Simulation summary

PW91 run on TiCd in P4/nmm finished: average DOS within approximately ±0.2 eV of the Fermi level = 0.620 states/eV per atom, Fermi-surface average of v_F = 3.576 10⁵ m/s
PBEsol run on Ga₅PAs₄ in R3m, #160 finished: average electron effective mass = 0.04 m_0
HSE06@PBE run on InGa₂Al₃N₆ in P3m1, #156, neutral In_Al defect (site 1 of 3), 36 atoms/cell finished: calculated widest gap in the density of states around E_F = 2.155 eV, calculated HOMO-LUMO energy gap ΔE_HL = 2.155 eV
WC run on (110)-oriented InSb surface, t_film = 18.4 Å finished: valence band maximum below the vacuum level = 4.39 eV; vs experiment: ionisation energy = 4.77 eV (single crystal, (110) face, photoelectric threshold)
vdW-DF-cx run on LiYAgP₂ in P2/m, #10, neutral Nᵢ defect, vs. pure elements, 30 atoms/cell (remark: doubtful: it includes the strain energy of another functional's geometry) finished: formation energy E_f = 0.32 eV
LDA run on (112̄0)-oriented Mg₂Sn₂As₃ surface in R3m, #160, t_film = 4.0 Å (remark: doubtful) finished: average DOS within approximately ±0.2 eV of the Fermi level = 0.204 states/eV per atom
r2SCAN+rVV10 run on Be3ZnSTe3 in R3m finished: directionally averaged hole effective mass (harmonic mean) = 0.321 m_0
PBE run on (112̄0)-oriented CdHgS₂ surface in P3m1, #156, t_film = 8.4 Å finished: calculated min. direct gap = 1.358 eV
PBEsol run on (001)-oriented monoclinic Ag₂CO₃ surface, t_film = 4.9 Å finished: valence band maximum below the vacuum level = 5.80 eV
r2SCAN+rVV10 run on (110)-oriented NbP surface in I4₁md, #109, t_film = 8.2 Å finished: valence band maximum below the vacuum level = 4.01 eV
PBE run on LiAl in R3̄m, #166, Mg_Li defect, doped with 12.5% magnesium and biaxially strained by +2% in the (111) plane (remark: doubtful: differences from other cells or methods may come from unequal k-meshes, smearings or other settings) finished: average DOS within approximately ±0.4 eV of the Fermi level = 0.257 states/eV per atom
MACE-MPA-0 (machine-learned potential) run on Pb2O3 in Cmcm finished: volume = 16.4 Å³ per atom; vs experiment: Pb2O3 (P21/c): volume = 15.28 Å³/atom (diffraction)
PBE+D3 run on (010)-oriented GeSiO₄ surface in Cmmm, #65, t_film = 6.2 Å finished: valence band maximum below the vacuum level = 7.96 eV
WC run on calcite CaCO3 in R-3c finished: calculated widest gap in the density of states around E_F = 5.057 eV, calculated HOMO-LUMO energy gap ΔE_HL = 5.057 eV
PBEsol run on (001)-oriented TiAu₂ surface in I4/mmm, #139, t_film = 12.7 Å finished: vacuum work function = 5.23 eV
PBEsol run on hexagonal diamond Sn in P63/mmc, (10-10) surface, 12.0 Å film, hydrogen-capped finished: valence band maximum below the vacuum level = 4.42 eV
PBE run on (010)-oriented orthorhombic InS surface in Pnnm, #58, t_film = 5.3 Å finished: vacuum work function = 4.51 eV
PBE run on (001)-oriented monoclinic ZrO₂ surface in P2₁/c, #14, t_film = 10.4 Å (remark: doubtful: it includes the strain energy of another functional's geometry) finished: surface energy per unit area = 1.19 J m⁻²; vs experiment: ZrO2 (monoclinic, P21/c): mean surface energy = 2.9 J/m² (surface enthalpy, hydrated surface, averaged over facets, calorimetry on nanoparticles)
WC run on LiSi₂N₃, (110)-oriented film, ≈9-Å-thick layer, indices in the ordered crystal's lattice basis finished: electron affinity (EA) = 1.94 eV
LDA run on (0001)-oriented C40 TaSi₂ surface, t_film = 10.9 Å finished: average DOS within approximately ±0.2 eV of the Fermi level = 0.716 states/eV per atom
HSE06 run on Ga₂SeS, neutral Ga_Se defect in a sheet, 32 atoms/cell (remark: doubtful) finished: calculated widest gap in the density of states around E_F = 0.735 eV, calculated HOMO-LUMO energy gap ΔE_HL = 0.735 eV, net μ_spin per cell = 1 μB
PBEsol run on NiFe, (001)-oriented film, thickness ≈ 9 Å, indexed as {10-10} in the underlying hexagonal cell, Mn substituted for the outermost Fe finished: vacuum work function = 4.63 eV
PBE run on CaMg₂I₆, neutral V_I defect (next to 3 Mg) in a sheet, vs. pure elements, 27 atoms/cell (remark: doubtful: it includes the strain energy of another functional's geometry) finished: formation energy E_f = 3.78 eV
PBEsol run on 3C-SiC in F4̄3m, #216, B_Si defect, 1 out of 27 (remark: doubtful: it includes the strain energy of another functional's geometry) finished: substitution energy E_sub = 2.47 eV